According to PBE, orthorhombic ordered Ba0.5Sr0.5Fe2Se3 in Amm2 (alternating spin-up and spin-down (100) planes) has a volume of 24.0 Å³/atom.
According to rev-vdW-DF2, orthorhombic GeC in Imm2 has a volume of 14.2 Å³/atom.
According to PBEsol, orthorhombic InAgSTe in I2_12_12_1 has a volume of 28.0 Å³/atom.
At the LDA level, trigonal MoZrN2 in P-3m1 (-1% axial strain in the [1-100] direction) shows a volume of 10.7 Å³/atom.
According to PET-OMAD-S (machine-learned potential), monoclinic ordered Al0.25Ga0.75N in Cm has a volume of 11.2 Å³/atom.
At the PBE level, cubic Al2CoIr in Fm-3m shows a volume of 12.8 Å³/atom.
At the PBEsol level, cubic ordered SrHf0.5Zr0.5O3 in Fm-3m shows a volume of 13.9 Å³/atom.
Experimentally, Zr2CS (P63/mmc) has a volume of 15.12 Å³/atom (diffraction). According to SCAN, Zr2CS MAX phase has a volume of 15.4 Å³/atom.
According to PBE, NaBaZrBiO6 in I-4m2 has a volume of 14.8 Å³/atom.
As measured, Ge (Fd-3m) has a volume of 22.64 Å³/atom (298 K, diffraction). According to PBE, alpha-Ge has a volume of 24.2 Å³/atom.
At the LAK level, trigonal NaCs2Cl3 in P-3m1 shows a volume of 34.2 Å³/atom.
According to PBEsol, B2 CdGd has a volume of 25.6 Å³/atom.
At the PBE level, tetragonal Cr4PrGe2 in P4_2/mnm shows a volume of 16.2 Å³/atom.
At the GFN1-xTB (tight binding) level, monoclinic Al4In4NP7 in Cm shows a volume of 22.6 Å³/atom.
In experiments on LaS (Fm-3m), the volume is 25.08 Å³/atom (diffraction). According to optB88-vdW, B1 LaS has a volume of 25.6 Å³/atom.
At the PBE level, tetragonal ordered InAs0.5P0.5 in P-4m2 shows a volume of 28.0 Å³/atom.
At the r²SCAN level, trigonal NbVN2 in P3m1 (at a pressure of 6 GPa) shows a volume of 11.7 Å³/atom.
According to AM05, tetragonal ordered Hf0.25Zr0.25Ti0.5O2 in P-4m2 has a volume of 12.7 Å³/atom.
According to PBE, cubic Al2Sc6CN in Fm-3m has a volume of 17.7 Å³/atom.
According to PET-OMAD-S+D3(BJ) (machine-learned potential), ZrSi3O8 in R3m (at 0.5 GPa) has a volume of 19.7 Å³/atom.
As measured, Fe (Fm-3m) has a volume of 11.58 Å³/atom (diffraction). At the PBE level, austenite (Fe) (remark: not the ground state) shows a volume of 10.5 Å³/atom.
According to PBE, orthorhombic NbTaO5 in Pmc2_1 (+1.5% axial strain in the [010] direction) has a volume of 18.0 Å³/atom.
According to PBEsol, cubic Sn2Sc2O7 in Fd-3m has a volume of 11.7 Å³/atom.
When RbCl (Fm-3m) is measured, the volume is 35.63 Å³/atom (diffraction). According to r2SCAN+D3(BJ), rock-salt RbCl has a volume of 35.1 Å³/atom.